Computed values

formula; space group; case; theory; result; experiment
LiRuCd2; Fm-3m; on the lattice of LiRuIn2; PBE; lowest optical-branch frequency at the BZ center (negative for an imaginary mode) 126.2 cm^-1; -
SiO2; Pna21; -; PBEsol; atomic volume 13 Å³ per atom; SiO2 (P3221): volume 12.56 Å³/atom (diffraction)
chalcopyrite CuInSe2; I-42d; +2.4% biaxial strain in the (100) plane; PET-OMat-S (machine-learned potential); "strain energy 4.797 meV/atom; avg. in-plane stress (+ = tension) 1.265 GPa"; -
Li7VO6; R3; -; PBEsol; atomic volume 9 Å³ per atom; -